Calculated properties

Q: What does DFT (LDA) give for Ca2Sc2O5 (calcium scandium oxide) in C2/m, No. 12 (remark: doubtful)?
A: The hole mass (harmonic mean over directions) is 1.432 m_e.

Task: estimate the DFT-PBEsol result for Ba2PbMoO6 (barium lead molybdenum oxide) in C2/m, No. 12.
Answer: calculated band gap 1.25 eV

Q: What does DFT-PBEsol give for Ru9Al in P-6m2 (-1% biaxial strain in the (11-20) plane)?
A: The calculated band gap is 0.00 eV.

Q: What does DFT-PBEsol give for intermetallic FeAlSn in I4mm, No. 107 (+2.25% biaxial strain parallel to (001), zero out-of-plane strain)?
A: The calculated band gap is 0.00 eV.

Q: What does OFR2 give for Ba3NbFe2S9 (barium niobium iron sulfide) in P-3m1, No. 164 (at 2 gigapascals)?
A: The density of states within about 0.4 eV of the Fermi level is 0.543 states/eV per atom, the spin polarisation near the Fermi level is -34.48 % and the largest spin moment on one atom is 3.020 μB.

Q: What does PET-MAD-S 1.6 (machine-learned potential) give for Cs5HF4 in C2/m, No. 12?
A: The volume is 27.9 Å³ per atom.

Q: What does DFT-r2SCAN give for intermetallic NbIr2Co in Amm2, No. 38?
A: The density is 15.90 g/cm³, the mean distance to the nearest neighbour is 2.650 Å, the lattice constant a is 4.351 Å, the lattice constant b is 5.470 Å, the lattice constant c is 9.413 Å and the shortest distance from Ir to another atom is 2.632 Å.

Task: estimate the HSE06+D3 result for SeO2 in Pmc21, No. 26 (at 4 gigapascals).
Answer: volume 12.9 Å³ per atom
When SeO2 (P42/mbc) at ambient pressure is measured, the volume is 14.65 Å³/atom (173 K, diffraction).

Task: estimate the PET-OMAD-S (machine-learned potential) result for SrAgGe3 (strontium silver germanide) in I4mm, No. 107.
Answer: volume 21.4 Å³ per atom

Q: What does DFT-PBEsol give for BaMoSe3 (barium molybdenum selenide) in P63/mmc, No. 194 (at 3 gigapascals)?
A: The density of states within about 0.2 eV of the Fermi level is 0.445 states/eV per atom, the spin polarisation near the Fermi level is 56.06 % and the largest spin moment on one atom is 1.038 μB.

Q: What does rVV10 give for C2H8N2 in P21/c, No. 14 (at 4 gigapascals) (remark: doubtful)?
A: The hole mass (harmonic mean over directions) is 1.017 m_e.

Q: What does DFT-PBEsol give for InSe in P41212?
A: The calculated smallest direct gap is 1.634 eV.
When InSe (rhombohedral, R3m) is measured, the smallest direct gap is 1.35 eV.

Task: estimate the DFT-PBEsol result for Li4FeP2 (lithium iron phosphide) in Immm, No. 71.
Answer: formation energy -0.21 eV per atom

Task: estimate the revPBE0 result for Y2SiCrO8 in I-4, No. 82.
Answer: calculated band gap 2.72 eV

Task: estimate the DFT-HSE06 result for TaAl2O4 (tantalum aluminum oxide) in Imma, No. 74 (in the unit cell of TaGa2O4).
Answer: density of states within about 0.4 eV of the Fermi level 0.288 states/eV per atom

Q: What does DFT-r2SCAN give for CdZn2HgTe4 in I-4?
A: The formation energy is -0.47 eV per atom.

Task: estimate the DFT-PBEsol result for TlScF6 in R-3.
Answer: formation energy -2.86 eV per atom

Task: estimate the DFT-r2SCAN result for NiO (nickel oxide) in R-3m, No. 166 (-0.75% uniaxial deformation along [1-100]).
Answer: net magnetic moment 0.00 μB per atom

Q: What does DFT (LDA) give for C6H8N2O2 in P21/c (at 0.5 GPa)?
A: The calculated smallest direct gap is 2.339 eV.

Q: What does DFT-r2SCAN give for LiBa2AuAs2 (lithium barium gold arsenide) in P-6m2, No. 187?
A: The density of states within about 0.2 eV of the Fermi level is 0.024 states/eV per atom, the shear modulus (Hill average) is 31.56 GPa, the Young's modulus (Hill average) is 77.55 GPa, the elastic constant C11 is 101.5 GPa, the elastic constant C12 is 30.77 GPa and the elastic constant C13 is 24.43 GPa.

Task: estimate the PET-OMat-S (machine-learned potential) result for HfPd7 in Fm-3m (at 1.5 GPa).
Answer: volume 15.6 Å³ per atom

Q: What does vdW-DF-cx give for intermetallic Ti2MoAl3 in Cmmm, No. 65 (remark: doubtful: it includes the strain energy of another functional's geometry)?
A: The formation energy is -0.35 eV per atom.

Task: estimate the PET-OMat-S (machine-learned potential) result for ZrBi3AuNa2S8 in C2/m, No. 12.
Answer: lowest optical phonon at the zone centre (negative if imaginary) 25.89 cm⁻¹

Task: estimate the r2SCAN+rVV10 result for PdTaF6 (palladium tantalum fluoride) in Fm-3m, No. 225.
Answer: volume 19.4 Å³ per atom